First-principles data

1. calcium indium telluride CaIn2Te (P4/mmm): PBEsol formation energy -0.7 eV/atom
2. intermetallic LiCa2Pd2 (Immm), compare: mixture: PBEsol E_g (PBEsol) 0.00 eV
3. H3 S2 Tl1 (Pmma): r²SCAN high-frequency dielectric constant ε_∞ (r2SCAN) 4.21
4. palladium thallium boride Pd6Tl2B (Fm-3m): r²SCAN volumetric mass density 12.47 g/cm³, formation energy ΔE_cp relative to the most competing phases -45 meV/atom, cohesive energy 4.20 eV/atom, electronic density of states at the Fermi level N(E_F) 0.41 per eV per atom
5. bismuth cadmium iodide BiCdI2 (R-3m): rev-vdW-DF2 cell volume per atom 37 A^3/atom
6. KRh2In4 (P4/mmm): PBE cell volume per atom 27 A^3/atom
7. Tl4(HAsO4)2·H2O (C2): r2SCAN+rVV10 cell volume per atom 15 A^3/atom
8. calcium iridium chloride Ca3IrCl3 (Pm-3m): HSE06 computed minimum direct band gap 2.49 eV
9. cesium beryllium arsenide CsBeAs (Imma): r²SCAN cell volume per atom 30 A^3/atom
10. tungsten molybdenum selenide WMoSe4 (P-6m2): r²SCAN m_h* along the heaviest direction 1.11 m0, separation ΔE between the top valence band and the next lower band at the hole band edge 0.84 eV, smallest splitting between the lowest and next conduction bands near the conduction band minimum 0.32 eV, smallest separation ΔE_min to the next band for near-edge hole states 0.33 eV, heavier-carrier mean m* 1.04 m0
11. LiClF2 (C2/c): r2SCAN+rVV10 volumetric mass density 2.38 g/cm³, formation energy ΔE_cp relative to the most competing phases 94 meV/atom, cohesive energy 2.96 eV/atom
12. intermetallic La3RuIr2Sn3 (P-62m), element: Ir: r²SCAN average screening-induced shift of the iridium 4f7/2 level 0.23 eV
13. Ge1 Hg2 O4 (Fddd): r²SCAN m_h* along the heaviest direction 6.61 m0, separation ΔE between the top valence band and the next lower band at the hole band edge 0.31 eV, smallest splitting between the lowest and next conduction bands near the conduction band minimum 2.68 eV, smallest separation ΔE_min to the next band for near-edge hole states 0.00 eV, absolute CBM offset between spin channels 0.00 eV, energy separation between the VBM and the opposite-spin valence band edge 0.00 eV
14. sodium arsenide Na3As (Fm-3m): r2SCAN+rVV10 cell volume per atom 22 A^3/atom; vs experimental value: Na3As (P63/mmc): volume 25.17 Å³/atom (diffraction)
15. cesium rubidium lead bromide CsRbPb2Br6 (I-42m): r2SCAN+rVV10 m_h* along the heaviest direction 0.32 m0, separation ΔE between the top valence band and the next lower band at the hole band edge 1.60 eV, smallest splitting between the lowest and next conduction bands near the conduction band minimum 0.32 eV, smallest separation ΔE_min to the next band for near-edge hole states 1.47 eV
16. Rb2PtS2 (Immm), temperature: 300, bands: hse06, carriers: holes, doping: 19: phonons at Γ and the response to a field (r2SCAN) relative permittivity ε_r (static, AMSET input) 8.2, effective polar optical phonon energy ħω_po 17 meV
17. RuP2 (Fm-3m): r²SCAN computed energy gap 0.0 eV; vs experimental value: RuP2 (Pnnm): band gap 1.0 eV (powder, 300 K, handbook value)
18. La1 O6 Pb1 Sb1 (P312): DD-r2SCANH with spin-orbit coupling offset of the lowest direct gap above the band gap computed with DD-r²SCANH 0.09 eV
19. Pd2 Sb1 Te1 (P-6m2): r²SCAN net spin moment 0.0 μ_B/atom
20. rubidium calcium iridium hydride RbCaIrH6 (F-43m): r²SCAN clamped-ion dielectric permittivity ε(∞) 3.45, lowest optical phonon frequency at Γ 96 cm-1, highest phonon frequency at Γ with the non-analytical term correction 2035 cm-1, mean wavenumber of the polar vibrational modes 98 cm-1
21. rubidium sodium titanium selenide RbNaTiSe3 (C2/c): HSE06 computed energy gap 1.8 eV
22. In3 S2 Te1 Tl3 (P31m): HSE06 computed minimum direct band gap 1.03 eV, computed electronic band gap E_g with SOC included 0.59 eV
23. Na2TiSe2S (C2/c): r2SCAN+rVV10 net spin moment 0.0 μ_B/atom
24. barium mercury oxide Ba2HgO3 (P-6m2): HSE06 computed minimum direct band gap 3.45 eV
25. Br1 Cl4 Na1 (I4/mcm): r²SCAN net spin moment 0.0 μ_B/atom
26. Br3 Nb1 O1 (Imm2): r2SCAN+D4 cell volume per atom 28 A^3/atom
27. As1 Bi1 F9 Sb1 (C2): r²SCAN formation energy -2.4 eV/atom
28. KCuTiS3 (Cmcm): r²SCAN net spin moment 0.0 μ_B/atom
29. rubidium titanium oxide Rb2Ti3O7 (C2/m): r²SCAN clamped-ion dielectric permittivity ε(∞) 4.08, wavenumber of the softest optical phonon 46 cm-1, highest phonon frequency at Γ with the non-analytical term correction 933 cm-1, spectral width with ε′ < 0 between 770 and 1250 cm⁻¹ 41 cm-1
30. sodium copper fluoride NaCuF4 (P4/mbm): r²SCAN computed energy gap 1.8 eV
31. intermetallic RuOsAl2 (Fm-3m): r²SCAN computed energy gap 0.0 eV
32. cesium yttrium sulfide CsY2S3 (P-3m1): r²SCAN electrical resistivity of a square nanowire 8 nm wide at 300 K (r2SCAN) 66.1 micro-ohm cm